Simulation summary

Crystal & Symmetry & System & Method & Remark & Result & observed \\
\hline
BaBi₂F₁₂ & P1̄ & - & PBEsol+D3(BJ) & doubtful: it includes the strain energy of another functional's geometry & heat of formation -2.29 eV atom⁻¹ & - \\
ordered Ga₀.₅Al₀.₅Te₀.₅Se₀.₅ & P3m1 & neutral Al vacancy defect (v_Al) (site 3 of 4), 48-atom simulation cell & HSE06+D3(BJ) & - & calculated energy separation between the highest filled and lowest empty states 0.000 eV; largest on-site spin moment 0.092 μB & - \\
Sr4In2Au6Sn3Ge5 & Fmm2 & - & HSE06 & - & calculated bandgap energy 0.00 eV & - \\
YInBi2 & - & (110) film, about 9 Å thick, with Lu for the outermost Y & HSE06 & doubtful & DOS near E_F (about ±0.2 eV) 0.309 states/eV per atom & - \\
ordered Zr₀.₅Ti₀.₅NH & P4mm & - & r2SCAN & doubtful: two programs disagree under PBEsol & n at 589 nm 3.523 & - \\
Ga7AlAs8 & Cm & neutral As vacancy (site 8 of 8), 48-atom cell, from the pure elements & SCAN+rVV10 & doubtful: it includes the strain energy of another functional's geometry & ΔE_f 3.56 eV & - \\
Nb₃Mo₃PtAl & R3 & neutral Pt vacancy defect (v_Pt), 32-atom host supercell, chemical potentials taken from the elemental phases & OFR2 & doubtful: it includes the strain energy of another functional's geometry & ΔE_f 4.33 eV & - \\
LiCaAs(001) & Pnma & film 15.7 angstroms in thickness & HSE06 & - & ionisation energy 2.85 eV & - \\
Cu2Pt3Ag4 & Imm2 & - & MACE-MPA-0 (machine-learned potential) & - & polycrystalline transverse sound velocity 1.770 km/s; elastic Debye temperature θ_D 235.9 K & - \\
YPd₂Zn₅ & C2/m & - & PBEsol & - & cell length a 10.46 Å; unit-cell parameter b 7.377 Å; unit-cell parameter c 3.671 Å; mass density 7.871 g/cm3; mean nearest-neighbor separation 2.561 Å; mean bond length at the Pd site for 7-fold coordination 2.558 Å & - \\
Ca₃Cu₂O₄Br₂ & I4/mmm & - & HSE06+D3(BJ) & - & DOS near E_F (about ±0.4 eV) 0.111 states/eV per atom & - \\
V₈Al₄CN₃ & P3̄m1 & Fe at the Al position (Fe_Al) (site 2 of 2), with 8.33% iron & PBEsol & - & DOS near E_F (about ±0.4 eV) 0.674 states/eV per atom; spin polarization near the Fermi level 0.16 %; net spin magnetization integrated over the cell 2.658 μB; largest on-site spin moment 2.448 μB & - \\
orthorhombic PtSi & Pnma & - & r2SCAN & - & cell length a 5.614 Å; unit-cell parameter b 3.612 Å; unit-cell parameter c 5.948 Å & a = 5.61, b = 3.6, c = 5.95 Å (powder, X-ray diffraction, on the paper's own axes) \\
tetragonal SnO & - & 2D sheet, number of layers: 3 & r²SCAN+D3(BJ) & - & calculated smallest valence-to-conduction band gap at the same k-point 2.233 eV & bulk SnO (P4/nmm): smallest direct gap 2.5 eV \\
CaRuB & P4/nmm & - & PBEsol & - & elastic stiffness c33 38.83 GPa; elastic stiffness c44 10.35 GPa; Poisson's ratio (Hill) 0.216 & - \\
Y₅CS₅(100) & C2/m & film 11.5 angstroms in thickness & r2SCAN & - & mean nearest-neighbor separation 2.598 Å; separation of the film's two opposite outermost atomic planes 9.981 Å; minimum distance between any two atoms 2.380 Å & - \\
ZrNbZn6 & P4/mmm & Ag substituting for Zn (next to 4 Nb and 8 Zn), 1 in 24 & HSE06 & - & DOS near E_F (about ±0.4 eV) 0.410 states/eV per atom & - \\
Ga₂Al₂NP₃(112̄0) & R3m & film 3.7 angstroms in thickness & SevenNet-0+D3(BJ) (machine-learned potential) & - & surface energy σ 0.71 J/m² & - \\
HfMoZr2Se8 & C2/m & - & r²SCAN+rVV10 & - & V/N 24.0 Å^3/atom & - \\
Ag₃TeSe₄ & Pmn2₁ & - & HSE06 & doubtful: it includes the strain energy of another functional's geometry & heat of formation 0.00 eV atom⁻¹ & - \\
hexagonal Pt₂Si & - & - & r2SCAN & - & DOS near E_F (about ±0.4 eV) 0.205 states/eV per atom & - \\
thortveitite-type Ca₂As₂O₇ & C2/m & S at the O position (S_O) (site 1 of 3), 1 in every 21 substituted & HSE06 & doubtful: the cell's symmetry or starting geometry may have kept it from a lower structure & mean distance between the dopant and its 2 nearest neighbours 2.204 Å & - \\
KCrSeTe(112̄0) & R3m & film 5.9 angstroms in thickness & r2SCAN & - & surface energy σ 0.49 J/m² & - \\
Pt₄Au & C2/m & - & TM & - & DOS near E_F (about ±0.4 eV) 1.235 states/eV per atom & - \\
SrMg6Zn4 & P-6m2 & Pb substituting for Mg (12-fold site), 1 in 18 & PET-OMat-S (machine-learned potential) & - & energy of substitution 0.05 eV & - \\
CaNiIn2 & - & (001) film, about 8 Å thick & AM05 & - & DOS near E_F (about ±0.2 eV) 0.698 states/eV per atom & - \\
Mg₂ZrO₄(010) & C2/m & film 6.6 angstroms in thickness & optB86b-vdW & - & EA 2.34 eV & - \\
Heusler NbCo₂Al & Fm3̄m & - & mBEEF & - & DOS near E_F (about ±0.4 eV) 0.229 states/eV per atom; largest on-site spin moment 1.167 μB & ordered moment 0.67 μB (for Co) \\
GeAl₂O₄ & Ama2 & neutral O vacancy defect (v_O) (site 3 of 3), 42-atom host supercell, chemical potentials taken from the elemental phases & SevenNet-0 (machine-learned potential) & - & ΔE_f 5.80 eV & - \\
ordered Rb₀.₅Na₀.₅MgP & P4mm & Cs at the Rb position (Cs_Rb), 1 in every 8 substituted & HSE06 & doubtful: it includes the strain energy of another functional's geometry & energy of substitution 0.09 eV & - \\
Ca3Ir2Ga & R-3c & neutral Ir vacancy, 24-atom cell & r2SCAN & - & greatest distance moved by any host atom 0.167 Å & - \\
Mn₃Co₄Si & I4/mmm & - & r²SCAN+rVV10 & - & DOS near E_F (about ±0.4 eV) 0.541 states/eV per atom; spin polarization near the Fermi level 71.67 %; largest on-site spin moment 3.162 μB & - \\